{"compound": "Cr₂Mn", "space_group": "Cmcm", "system": "-0.8% (010) biaxial strain", "method": "HSE06", "average volume per atom [Å³/atom]": 11}
{"compound": "TiGe₃O₈", "space_group": "C222", "method": "TASK", "calculated bandgap energy [eV]": 3.8}
{"compound": "2H-carborundum", "space_group": "P6₃mc", "system": "-0.75% (11-20) biaxial strain", "method": "HSE06", "calculated minimum vertical band gap [eV]": 5.031, "expt.": "unstrained SiC (cubic, F-43m): smallest direct gap 6.0 eV (300 K)"}
{"compound": "TiSiTa₂C₄", "space_group": "P2/m", "system": "fixed TiAlTa₂C₄ cell", "method": "r2SCAN", "mean nearest-neighbor separation [Å]": 2.153, "mean bond length between the Si site and its 6 nearest neighbours [Å]": 2.115}
{"compound": "InAl₆P₇", "space_group": "R3m", "method": "PBEsol", "average volume per atom [Å³/atom]": 21}
{"compound": "LaRu₂GeAs", "space_group": "I4mm", "method": "r2SCAN", "average DOS within approximately ±0.2 eV of the Fermi level [states/eV per atom]": 0.425, "direction-averaged Drude plasma frequency [eV]": 3.912, "unscreened plasma energy in the basal plane [eV]": 3.077, "free-carrier plasma energy in the c direction [eV]": 5.195, "bulk resistivity × MFP, directional mean [10⁻¹⁶ Ω m²]": 16.95, "basal-plane ρλ [10⁻¹⁶ Ω m²]": 25.78}
{"compound": "ScPt₂In", "space_group": "I-4m2", "method": "HSE06", "average DOS within approximately ±0.2 eV of the Fermi level [states/eV per atom]": 0.251, "average band velocity magnitude at EF [10⁵ m/s]": 8.541}
{"compound": "AlNb2GaSb2", "space_group": "P-4m2", "method": "HSE06", "compression modulus [GPa]": 130}
{"compound": "BaAs₂", "space_group": "C2/c", "method": "HSE06", "calculated bandgap energy [eV]": 0.0}
{"compound": "CaCu₂SiSe₄", "space_group": "I-42m", "system": "fixed CaCu₂SiS₄ cell", "method": "GW (G0W0 from HSE06)", "remark": "doubtful: the k-mesh, or the interpolation on it, may be too coarse", "calculated bandgap energy [eV]": 2.2}
{"compound": "YIr₂GeP", "space_group": "I4mm", "method": "PET-OMat-S (machine-learned potential)", "remark": "without LO-TO splitting", "ω_max(Γ) [cm^-1]": 400}
{"compound": "MgZn₇S₄O₄", "space_group": "Cm", "method": "r2SCAN", "conduction-band effective mass [m_0]": 0.21}
{"compound": "LaCu₂Zn₂B", "space_group": "P4/mmm", "method": "HSE06", "calculated bandgap energy [eV]": 0.0}
{"compound": "TaTi₅C₄Si₂", "space_group": "P3m1", "method": "PBEsol", "remark": "without LO-TO splitting", "ω_max(Γ) [cm^-1]": 684}
{"compound": "V3Al", "space_group": "Cmmm", "method": "MS2", "average DOS within approximately ±0.2 eV of the Fermi level [states/eV per atom]": 1.200, "average band velocity magnitude at EF [10⁵ m/s]": 2.688}
{"compound": "Cs₂AuCdI", "space_group": "P4/nmm", "method": "HSE06", "average volume per atom [Å³/atom]": 49}
{"compound": "HfTi₂GeO₈", "space_group": "Cmm2", "method": "LC-ωPBE", "calculated minimum vertical band gap [eV]": 8.794}
{"compound": "barium zinc oxide (BaZnO₂)", "space_group": "P3₁21", "system": "uniaxial strain ε = -2% along [1-100]", "method": "Hartree-Fock", "elastic strain energy [meV atom⁻¹]": 2.384, "uniaxial stress (tension positive) [GPa]": -2.158}
{"compound": "MgHg₄STe₄", "space_group": "I-4m2", "system": "-1.5% (001) biaxial strain", "method": "MACE-MPA-0 (machine-learned potential)", "lowest Γ-point phonon frequency excluding acoustic modes (imaginary reported as negative) [cm^-1]": 20.86}
{"compound": "TaSi₄C₃Ge₂", "space_group": "Cm", "method": "PBEsol", "remark": "without LO-TO splitting", "ω_max(Γ) [cm^-1]": 863}
{"compound": "Zn2SnSiN4", "space_group": "I-4", "method": "BLYP", "formation enthalpy [eV/atom]": -0.4}
{"compound": "Mg₆IrAg₂", "space_group": "P-3m1", "method": "PBEsol", "average volume per atom [Å³/atom]": 18}
{"compound": "MgZnPb2Br8", "space_group": "C2/m", "system": "-4.5% uniaxial strain along [010]", "method": "PET-MAD-S 1.6+D3(BJ) (machine-learned potential)", "elastic strain energy [meV atom⁻¹]": 9.139, "uniaxial stress (tension positive) [GPa]": -2.210}
{"compound": "Ta₂MoVS₈", "space_group": "Pmm2", "method": "r²SCAN+D3(BJ)", "remark": "without LO-TO splitting", "ω_max(Γ) [cm^-1]": 415}
{"compound": "KAuC₂", "space_group": "P4₂/mmc", "system": "+2.4% equibiaxial strain in (001), other strain components zero", "method": "r2SCAN", "remark": "without LO-TO splitting", "ω_max(Γ) [cm^-1]": 1965, "expt.": "unstrained KAuC2 (P4/mmm): highest zone-centre phonon 1997 cm⁻¹ (powder, Raman)"}
{"compound": "Ni₅Sn", "space_group": "Cmmm", "method": "PBEsol", "average DOS within approximately ±0.2 eV of the Fermi level [states/eV per atom]": 1.391, "spin polarization near the Fermi level [%]": -12.08, "Voigt–Reuss–Hill shear modulus [GPa]": 73.93, "VRH Young's modulus [GPa]": 197.7, "largest local magnetic moment (spin contribution) [μ_B]": 0.074, "Poisson's ratio (Voigt–Reuss–Hill average)": 0.337}
{"compound": "CuGa₃As₂Se₂", "space_group": "P-4m2", "system": "at 4.5 gigapascals", "method": "MS2", "calculated minimum vertical band gap [eV]": 0.465}
{"compound": "cubic ruthenium ditelluride", "system": "at 3 gigapascals", "method": "EV93", "calculated bandgap energy [eV]": 0.2, "expt.": "RuTe2 (Pa-3) at ambient pressure: band gap 0.39 eV (single crystal, optical absorption)"}
{"compound": "cubic Laves phase HfV₂", "method": "PET-OMat-S (machine-learned potential)", "average volume per atom [Å³/atom]": 16, "expt.": "volume 16.97 Å³/atom (diffraction)"}
{"compound": "AsSCl", "space_group": "P2₁/m", "method": "HSE06+D3(BJ)", "average volume per atom [Å³/atom]": 23}
{"compound": "Ta4TiVN6", "space_group": "P-6", "method": "PBEsol", "compression modulus [GPa]": 308}
{"compound": "ordered Mg₀.₇₅Hg₀.₂₅Te", "space_group": "P-43m", "system": "uniaxial strain ε = +3% along [001]", "method": "DD-RSH-CAM", "calculated minimum vertical band gap [eV]": 2.254}